Computed values

Compound; Space group; Case; expt.; Functional; Formation energy [eV per atom]
zircon (ZrSiO4); -; -; formation enthalpy = -3.496 eV/atom (298 K, NIST-JANAF thermochemical tables); r2SCAN; -3.43
AlSeF7; P1, #1; non-spin-polarized; -; r2SCAN; -2.68